Calculated properties

PBEsol gives the Sr-Al-Ag compound SrAl₂Ag (P4/mmm) (remark: without LO-TO splitting) a top optical phonon of 267 cm⁻¹.

SevenNet-l3i5 (machine-learned potential) gives YLuTa2O8 (P2) (remark: without LO-TO splitting) a top optical phonon of 792 cm⁻¹.

SevenNet-l3i5 (machine-learned potential) predicts that Pb2HfTiO6 (P4/mmm) (remark: without LO-TO splitting) has a top optical phonon of 722 cm⁻¹.

RPBE gives a two-dimensional (2D) nanosheet of cobalt chloride CoCl₂ (+3.6% biaxial strain in its plane) (remark: without LO-TO splitting) a top optical phonon of 217 cm⁻¹.

In the lab, unstrained GeTe (rhombohedral ferroelectric, R3m) shows a highest zone-centre phonon of 127 cm⁻¹ (Raman scattering). PET-MAD-S 1.6 (machine-learned potential) predicts that alpha-GeTe (R3m) (-0.8% biaxial strain in the (0001) plane) (remark: without LO-TO splitting) has a top optical phonon of 151 cm⁻¹.

PBEsol predicts that Br₂CsIPb (P4/mmm) (+1.6% uniaxial strain along [110]) (remark: without LO-TO splitting) has a top optical phonon of 87 cm⁻¹.

LDA gives 4H-Cu (P63/mmc) (remark: without LO-TO splitting) a top optical phonon of 275 cm⁻¹.

MACE-MPA-0+D3(BJ) (machine-learned potential) predicts that PbZn5S6 (P3m1) (remark: without LO-TO splitting) has a top optical phonon of 342 cm⁻¹.

SevenNet-0 (machine-learned potential) gives the lanthanum bismuth aluminum oxide LaBi₅Al₂O₁₂ (Cm) (remark: without LO-TO splitting) a top optical phonon of 714 cm⁻¹.

PET-OMat-S+D3(BJ) (machine-learned potential) predicts that As₂GePb (R3m) (remark: without LO-TO splitting) has a top optical phonon of 281 cm⁻¹.

PBEsol predicts that fluorite-type Al2Cu (Fm-3m) (remark: without LO-TO splitting) has a top optical phonon of 287 cm⁻¹.

PBE predicts that WC-type CCr (-3% biaxial strain in the (0001) plane) (remark: without LO-TO splitting) has a top optical phonon of 628 cm⁻¹.

MACE-MPA-0+D3(BJ) (machine-learned potential) gives Y2Ga2AlN5 (R-3m) (remark: without LO-TO splitting) a top optical phonon of 640 cm⁻¹.

PBEsol predicts that the yttrium gallium nitride YGaN₂ (P4̄m2) (on the lattice of InGaN2) (remark: without LO-TO splitting) has a top optical phonon of 667 cm⁻¹.

r²SCAN gives stibiocolumbite (NbO₄Sb) (+1% biaxial strain in the (001) plane) (remark: without LO-TO splitting) a top optical phonon of 901 cm⁻¹.

LDA gives ordered AlTe₀.₅Se₀.₅ (R3m) (remark: without LO-TO splitting) a top optical phonon of 456 cm⁻¹.

PBE predicts that ordered AlAs₀.₇₅Sb₀.₂₅ (R3m) (at 4 GPa) (remark: without LO-TO splitting) has a top optical phonon of 391 cm⁻¹.

PBEsol predicts that BN₂Sc (P4/mmm) (remark: without LO-TO splitting) has a top optical phonon of 719 cm⁻¹.

MACE-MPA-0 (machine-learned potential) predicts that ordered TiSi₀.₆₂₅Ge₀.₃₇₅ (Pm) (remark: without LO-TO splitting) has a top optical phonon of 372 cm⁻¹.

PBEsol predicts that a two-dimensional (2D) nanosheet of aluminum chloride AlCl₃ (+2% biaxial strain in its plane) (remark: without LO-TO splitting) has a top optical phonon of 477 cm⁻¹.

PET-OMat-S (machine-learned potential) predicts that the Ta-W compound TaW (Cmmm) (+2.4% biaxial strain in the (001) plane, other dimensions held) (remark: without LO-TO splitting) has a top optical phonon of 165 cm⁻¹.

SevenNet-0 (machine-learned potential) predicts that MnPb₃Se₂Te₂ (Pm) (remark: not the ground state; without LO-TO splitting) has a top optical phonon of 178 cm⁻¹.

GFN1-xTB (tight binding) gives In2AsP (P-4m2) (-2.4% biaxial strain in the (001) plane) (remark: without LO-TO splitting) a top optical phonon of 335 cm⁻¹.

PBE predicts that BaTiTe2H2 (Pmm2) (+1.5% biaxial strain in the (100) plane) (remark: without LO-TO splitting) has a top optical phonon of 1270 cm⁻¹.

PBEsol predicts that AgIO₆Sr₂ (Fm3̄m) (remark: without LO-TO splitting) has a top optical phonon of 618 cm⁻¹.

PBEsol predicts that antifluorite Na2Se (Fm-3m) (remark: without LO-TO splitting) has a top optical phonon of 181 cm⁻¹.

PET-OMAD-S (machine-learned potential) predicts that CCd₄Cl₄ (I4/mmm) (remark: without LO-TO splitting) has a top optical phonon of 457 cm⁻¹.

PET-OMat-S (machine-learned potential) gives the Ir-Cu-Al compound IrCuAl (F4̄3m) (remark: without LO-TO splitting) a top optical phonon of 270 cm⁻¹.

r²SCAN gives ordered In₀.₅Al₀.₅N (R3m) (remark: without LO-TO splitting) a top optical phonon of 736 cm⁻¹.

PBEsol gives ordered ZnTe₀.₂₅Se₀.₇₅ (R3m) (remark: without LO-TO splitting) a top optical phonon of 234 cm⁻¹.

MACE-MPA-0 (machine-learned potential) predicts that the calcium cadmium tin sulfide CaCdSn₆S₈ (P4̄2m) (remark: without LO-TO splitting) has a top optical phonon of 250 cm⁻¹.

PBEsol predicts that YAlO3 (R-3c) (+0.75% biaxial strain in the (0001) plane) (remark: without LO-TO splitting) has a top optical phonon of 749 cm⁻¹.